compound & symmetry & system & measured & method & result \\
\hline
β-Mn-type Mo3Re2C & - & compare: mixture & - & RPBE against the same mixture relaxed again & RPBE energy relative to the mixture of competing phases 75 meV per atom \\
beta-silver telluride & - & - & bulk modulus = 66.48 GPa (monoclinic beta-Ag2Te, powder, 300 K, high-pressure XRD) & r2SCAN+rVV10 & K_0 66 GPa \\
NaCaAs & P4/nmm, no. 129 & - & - & r2SCAN+rVV10 & calculated band gap E_g 1.57 eV \\
AgCdAlTe3 (101) surface & Cc, no. 9 & - & - & r2SCAN+rVV10 & surface energy γ 0.43 J/m2 \\
InNbO3 & C2/m & (001) surface & - & the study of adsorption in HSE06+D4 (starting from r2SCAN's structures) & ΔE_ads of H (HSE06-D4) 0.57 eV \\
Sc2Hf3N4 & P-3m1, no. 164 & - & - & r2SCAN & K_0 213 GPa \\
Dy3U2Ru4 (001) surface & I4/mmm, no. 139 & slab: large & - & RPBE & hydrogen adsorption energy calculated with the RPBE functional -0.50 eV; adsorption energy of CO calculated with the RPBE functional -1.496 eV; difference in adsorption energy (H minus CO) calculated with the RPBE functional 1.00 eV \\
AgZnInS3 (010) surface & Cm, no. 8 & - & - & r2SCAN & surface energy γ 0.43 J/m2 \\
NaCr3O8 & C2/m, no. 12 & - & - & r2SCAN+U & volumetric mass density 3.24 g/cm³; energy relative to the most stable decomposition products -22 meV per atom \\
RbYS2 & R-3m, no. 166 & - & volume = 26.95 Å³/atom (302 K, diffraction) & r2SCAN & volume 27.4 Å3/atom \\
C4N5S3 & P-1, no. 2 & - & - & r2SCAN+rVV10 & max. atomic moment 0.17 μ_B; saturation magnetic polarisation J_s 0.00 T \\
TiNb5C5 & C2/m, no. 12 & - & - & r2SCAN & ΔE_f -0.72 eV atom⁻¹ \\